## Ti2MoAu in No. 225
r2SCAN meta-GGA results
formation energy: -0.29 eV/atom

## BaSrNBr in No. 160
r2SCAN meta-GGA results
formation energy: -1.48 eV/atom

## Ni2PdP in No. 63
r2SCAN meta-GGA results
formation energy: -0.49 eV/atom

## Gd3As2Te in No. 164
r2SCAN meta-GGA results
formation energy: -1.75 eV/atom

## rock-salt sodium hydride
r²SCAN+rVV10 results
formation energy: -0.30 eV/atom
expt.: formation enthalpy = -56.3 kJ/mol (rock-salt, 298 K)

## Nd2Mn3Cu9As7 in No. 174
r2SCAN meta-GGA results
formation energy: -0.46 eV/atom

## SrSm3Mn4O12 in No. 6
r2SCAN meta-GGA results
formation energy: -2.92 eV/atom

## DyFe4Si2 in No. 58
r2SCAN meta-GGA results
formation energy: -0.40 eV/atom

## CrV2Te4 in Cm
r²SCAN+rVV10 results
formation energy: -0.55 eV/atom

## Li2Fe12P7 in No. 174
r2SCAN meta-GGA results
formation energy: -0.39 eV/atom

## TaSi in Immm
r2SCAN meta-GGA results
formation energy: -0.49 eV/atom

## orthorhombic silicon(IV) sulfide in No. 72
rev-vdW-DF2 results
formation energy: -0.66 eV/atom
expt.: formation enthalpy = -250 kJ/mol (298 K, thermochemical tables)

## Hf2MoIn in No. 225
r2SCAN meta-GGA results
formation energy: -0.15 eV/atom

## BaSe2S in No. 4
r²SCAN+rVV10 results
formation energy: -1.29 eV/atom

## hexagonal diyttrium dioxide sulfide in No. 164
r2SCAN meta-GGA results
formation energy: -3.52 eV/atom

## Tm2In3 in Fdd2
r2SCAN meta-GGA results
formation energy: -0.54 eV/atom

## MgPtO3 in No. 161
r2SCAN meta-GGA results
formation energy: -1.57 eV/atom

## BeAl2SiN4 in No. 121
r2SCAN meta-GGA results
formation energy: -1.47 eV/atom

## NbCo2B4 in No. 71
r2SCAN meta-GGA results
formation energy: -0.48 eV/atom

## LiHoGe in No. 189
r2SCAN meta-GGA results
formation energy: -0.81 eV/atom

## HP-bismuth sesquioxide in No. 159
r²SCAN+rVV10 results
formation energy: -1.32 eV/atom
expt.: Bi2O3 (P21/c): formation enthalpy = -577 kJ/mol (298 K)

## Fe6GaSi in No. 123
r2SCAN meta-GGA results
formation energy: -0.14 eV/atom

## Zr6ZnSn in No. 187
r2SCAN meta-GGA results
formation energy: -0.25 eV/atom

## beta-tricalcium dinitride
r2SCAN meta-GGA results
formation energy: -0.94 eV/atom
expt.: Ca3N2 (Ia-3): formation enthalpy = -439.6 kJ/mol, or -0.9112 eV/atom (298 K)

## sulvanite-type Cu3TaSe4 in P-43m
r²SCAN+rVV10 results
formation energy: -0.57 eV/atom

## SmHI2 in No. 194
rev-vdW-DF2 results
formation energy: -1.27 eV/atom

## Hf5Si3 in No. 193
r2SCAN meta-GGA results
formation energy: -0.79 eV/atom
expt.: formation enthalpy = -559 kJ/mol (298 K)

## calcium aluminum silicon nitride in No. 9
r2SCAN meta-GGA results
formation energy: -1.53 eV/atom

## LiSrCl3 in No. 161
r2SCAN meta-GGA results
formation energy: -2.49 eV/atom

## C4HN5 in P21/c
r²SCAN+D4 results
formation energy: 0.39 eV/atom

## Ti5NbC5 in No. 12
r2SCAN meta-GGA results
formation energy: -0.91 eV/atom

## Mg3HgTe4 in No. 215
r2SCAN meta-GGA results
formation energy: -0.84 eV/atom